Computed values

compound; symmetry; case; method; remark; volume [Å³/atom]; measured
ordered LiIn0.5Ga0.5Te2; I-4; -; DFT-r2SCAN; -; 32; -
Cr2Mn; Cmcm; +0.8% isotropic strain within the (010) plane; r²SCAN+rVV10; -; 11; -
ordered Hg0.4Zn0.6S0.4Te0.6; Imm2; uniaxial strain ∥ [100]: -2%; Stillinger-Weber (force field); -; 27; -
LiO8; F222; -; optPBE-vdW; -; 11; -
Hf4Ni; I4/m; pressure: 6 GPa; DFT-r2SCAN; -; 19; -
Hf4CN3; Amm2; -; DFT-r2SCAN; -; 12; -
BeCdSe2; P-4m2; -; WC; -; 22; -
MoNi6Al; P4/mmm; -; DFT-r2SCAN; -; 11; -
HfMo2O8; P-3m1; -; rVV10; doubtful: it relaxed to a cell whose proportions differ from the given one's by over 8%; 16; -
LaSc2In3N6; P3m1; -; r²SCAN+rVV10; -; 13; -
Pd2CuZn6; P-62m; -; MACE-MPA-0 (machine-learned potential); -; 15; -
HgZn3Te4; R3m; -; MACE-MPA-0+D3(BJ) (machine-learned potential); -; 30; -
In2Ga2BAs5; I-4m2; uniaxial strain ∥ [110]: +4.5%; HISS; -; 23; -
PtRhCu6; P4/mmm; -; DFT-HSE06; -; 13; -
In4NP2As; Amm2; -; DFT-PBEsol; -; 23; -
Sb2O3; Fdd2; -; PET-OMAD-S (machine-learned potential); -; 23; Sb2O3 (Fd-3m): volume 17.17 Å³/atom (diffraction)
BaGa2Te4; P4/nbm; -; DFT-r2SCAN; -; 36; -
TiVMo6; P4/mmm; -; DFT-PBEsol; -; 15; -
Hf2Zr3TaCu2; I4mm; -; r²SCAN+SOC; -; 19; -
TiZrIn; I4mm; -; HISS; -; 20; -
YMoPb; P4/nmm; -; DFT (LDA); -; 22; -
WRuNi2; I4/mmm; -; MACE-MPA-0 (machine-learned potential); -; 13; -
BaMgAu2Si2; P-3m1; -; DFT-r2SCAN; -; 22; -
MgAu2F8; C2/m; -4.5% isotropic strain within the (001) plane; SevenNet-l3i5+D3(BJ) (machine-learned potential); -; 13; unstrained MgAu2F8 (P21/c): volume 14.02 Å³/atom (diffraction)